With MACE-MPA-0 (machine-learned potential), we obtain for SrZnC2O6 in R-3 a K0 of 83 GPa.
With r²SCAN, we obtain for ordered SrS0.5Te0.5 in R-3m a lowest Γ-point phonon frequency excluding acoustic modes (imaginary reported as negative) of 97.25 cm^-1, a Tr(κL)/3 at 300 K of 3.905 W/mK, an in-plane (⊥ c) lattice thermal conductivity at 300 K of 3.650 W/mK, a c-axis lattice thermal conductivity at 300 K of 4.415 W/mK and an orientation-averaged phonon thermal conductivity at 300 K for isotopically pure material of 3.962 W/mK.
Calculations on W3Te2S4 in P1 with rev-vdW-DF2 (remark: doubtful: it includes the strain energy of another functional's geometry) yield an enthalpy of mixing ΔH_mix from the R3m end members WS2 and WTe2 of 10.81 meV per atom.
With HSE06, we obtain for Mg3HgSe4 in P-43m (+1.6% biaxial strain in the (111) plane) a calculated band gap of 2.13 eV.
Calculations on Ti2Ru in I4/mmm with r²SCAN yield an electrical resistivity at 300 K of 23.1 μΩ·cm.
Calculations on HgZn4STe4 in I-4 with PBEsol yield a C13 of 42.68 GPa, a C33 of 72.64 GPa, a C44 of 31.33 GPa, a VRH Poisson's ratio of 0.307, a longitudinal wave speed cL in a polycrystal of 3.675 km s⁻¹ and a S-wave velocity of the polycrystalline material of 1.938 km s⁻¹.
Calculations on GeSn2 in P3m1 (+1.5% uniaxial strain along [0001]) with HSE06 yield a mean atomic volume of 31.3 Å³/atom.
Calculations on InSnF5 in Immm with PBEsol (remark: doubtful) yield a directionally averaged hole effective mass (harmonic mean) of 1.869 m_e.
With HSE06, we obtain for Ti2SiN in R-3m a C44 of 3.50 GPa.
With HSE06, we obtain for K2NaH2F in Cm a calculated band gap of 4.39 eV.
Calculations on Ti4N in Pm-3m with PBEsol yield a mean atomic volume of 14.0 Å³/atom.
Calculations on SnGeSi in C2/m (ε_biax = -2.4% in the (100) plane) with HSE06 yield a calculated Eg^dir of 0.782 eV, an E(ε) − E(0) of 14.35 meV per atom and a ⟨σ∥⟩ (tension positive) of -3.855 GPa.
With r²SCAN+rVV10, we obtain for Ti2SSeTe2 in Pm an enthalpy of formation of -1.16 eV per atom.
With PBEsol, we obtain for VPt3 in Pm-3m (-1% uniaxial strain along [111]) (remark: doubtful) a mean Fermi velocity ⟨vF⟩ of 2.511 10⁵ m/s.
With PBEsol, we obtain for Cd2Be2S3Se in Pmm2 a static relative permittivity of 9.5.
Calculations on CaTaIr2Al in I-4m2 (on the lattice of CaZrIr2Al) with r²SCAN yield a D(E) averaged from about 0.2 eV below to about 0.2 eV above EF of 0.611 states/eV per atom, a Drude plasma energy ħω_p averaged over directions of 3.509 eV, an unscreened plasma energy in the basal plane of 3.405 eV, an ωp ∥ c of 3.708 eV, an orientationally averaged ρλ figure of merit of 15.19 10⁻¹⁶ Ω m² and a basal-plane ρλ of 16.25 10⁻¹⁶ Ω m².
With GFN1-xTB (tight binding), we obtain for Sn2SiGe4C in Cm a mean atomic volume of 21.2 Å³/atom.
Calculations on MgPbSSe in P-6m2 with rVV10 yield an enthalpy of formation of -0.95 eV per atom.
Calculations on TiCo3B in Pm-3m with r²SCAN yield a mass density of 7.434 g/cm³, an average nearest-neighbour interatomic distance of 2.029 Å, an a-axis lattice constant of 3.747 Å and a mean Ti-site bond distance (CN = 12) of 2.649 Å.
With HSE06, we obtain for NbRuIrCo in Pmmm (at a pressure of 4.5 GPa) a mean atomic volume of 13.3 Å³/atom.
With PBEsol, we obtain for InGa5P6 in Pmm2 a calculated band gap of 1.33 eV.
Calculations on m-gallium telluride with LDA yield a mean atomic volume of 29.0 Å³/atom. Measurements on GaTe (C2/m) find a volume of 29.94 Å³/atom (diffraction).
Calculations on Re2SSeTe2 in P3m1 with r²SCAN+D3(BJ) yield a mean atomic volume of 22.3 Å³/atom.
Calculations on Ti3Mo2WB6 in C2 with HSE06 yield an enthalpy of formation of -0.90 eV per atom.
Calculations on HgSe (mercury selenide) in P3_221 (under uniaxial strain of -2.25% in the [1-100] direction, other dimensions fixed) with SevenNet-l3i5 (machine-learned potential) yield a lowest Γ-point phonon frequency excluding acoustic modes (imaginary reported as negative) of 19.66 cm^-1.
With r²SCAN, we obtain for ordered W0.5Mo0.5Pt in Pmmm an enthalpy of formation of -0.23 eV per atom.
With MN15-L, we obtain for Ba2HgO2Br2 in C2/m (remark: doubtful) a directionally averaged hole effective mass (harmonic mean) of 3.016 m_e.
With GFN1-xTB (tight binding), we obtain for Ge6SiC in P3m1 (ε_biax = -0.75% in the (0001) plane) a mean atomic volume of 21.0 Å³/atom.
Calculations on Y2SiGe3 in C2221 with r²SCAN yield a mean atomic volume of 21.1 Å³/atom.
Calculations on AlB4N5 in Imm2 (ε_biax = +1% in the (001) plane) with PET-OMat-S+D3(BJ) (machine-learned potential) yield a Tr(κL)/3 at 300 K of 151.3 W/mK and an orientation-averaged phonon thermal conductivity at 300 K for isotopically pure material of 169.5 W/mK.
With r²SCAN, we obtain for AlNbO4 (aluminum niobate) in I-4m2 (ε_biax = -2% in the (001) plane) an a-axis lattice constant of 3.727 Å, a c of 9.690 Å, a mass density of 4.537 g/cm³, an average nearest-neighbour interatomic distance of 1.916 Å, a minimum distance from Al to its nearest neighbors of 1.907 Å and a longest Al bond length in the first coordination shell of 1.923 Å.
With HSE06, we obtain for Al4NAs2Sb in I-4 a calculated Eg^dir of 0.826 eV and a directionally averaged hole effective mass (harmonic mean) of 0.342 m_e.